Computed values

r²SCAN predicts that InGa2PAs2 in P3m1 has a Voigt–Reuss–Hill shear modulus of 40.98 GPa, a Young's modulus E in the Hill approximation of 102.7 GPa, a C11 of 128.2 GPa, a C12 of 40.11 GPa and a C13 of 34.97 GPa.

DFT-LDA predicts that MgPbZn4S6 in R3m has an average electron effective mass of 0.88 m_0.

GGA-PBE gives TiFeCoPt in P4mm (+3% uniaxial strain along [110], other dimensions held) a mean distance to the closest neighbouring atom of 2.522 Å, a shortest bond length from Ti to its first coordination sphere of 2.543 Å and a maximum distance from Ti to its first-shell neighbors of 2.717 Å.

r²SCAN predicts that α-GeTe in R3m has an average electron effective mass of 0.20 m_0.

GGA-PBEsol gives In3GaAl2N6 in P3m1 a bulk modulus K of 159 GPa.

PBE+D3 predicts that MgSn5O6 in P4mm has a reciprocal of the direction-averaged inverse hole effective mass of 1.295 m_0.

GGA-PBE predicts that Ga3NPAs in P3m1 has a density of states within about 0.2 eV of the Fermi energy of 0.096 states/eV per atom.

r²SCAN gives epsilon-HFeO2 a unit-cell edge length a of 3.019 Å, a lattice parameter b of 4.460 Å, a lattice parameter c of 5.007 Å, a volumetric mass density of 4.376 g/cm^3 and a mean distance to the closest neighbouring atom of 1.403 Å. Measurements on it find a = 2.994, b = 4.432, c = 4.937 Å (diffraction, on the paper's own axes). Measurements on HFeO2 (goethite, Pnma) find a density of 4.28 g/cm³ (natural mineral, given as specific gravity).